Simulation summary

BeAl2SiN4 (space group I-42m) by r²SCAN → mean electron mass 0.37 m_e
AlGaTe3 (space group Cmc2_1) by r²SCAN+D3(BJ) → volume 29 Å³/atom
alpha′-Ag3In (space group Pm-3m) by HSE12 → volume 19 Å³/atom; vs experimental value: volume = 17.79 Å³/atom (diffraction)
Rb3LaBr6 (space group C2/m), on the lattice of Rb3LaCl6 by GGA-PBEsol (remark: without LO-TO splitting) → top optical phonon 193 cm-1
Pb4ZnSSe4 (space group R3m) by GGA-PBEsol → mean electron mass 0.65 m_e
Ti2AuH2 (space group I4/mmm) by r²SCAN+rVV10 → density of states within about 0.2 eV of the Fermi level 0.834 states/eV per atom
GaRhF6 (space group R-3) by GGA-PBEsol (remark: doubtful) → hole mass (harmonic mean over directions) 5.732 m_e
Ti3Zn (space group P6_3/mmc) by PET-OMat-S (machine-learned potential) → shear modulus (Hill average) 47.02 GPa, Young's modulus (Hill average) 122.5 GPa, elastic constant C11 161.7 GPa, elastic constant C12 67.80 GPa, elastic constant C13 76.84 GPa, elastic constant C33 162.3 GPa
AlAs, +2% biaxial strain in the (111) plane by r²SCAN → energy relative to the unstrained cell 9.488 meV/atom, mean in-plane stress, positive in tension 3.221 GPa
Pb3S2Se (space group I4/mmm), at 4 GPa by LDA → theoretical band gap 0.0 eV
FeHfF6 (space group R-3m) by r²SCAN → energy of formation -3.4 eV/atom
NbMoSeTe3 (space group P3m1) by N12-SX → largest spin moment on one atom 0.339 μB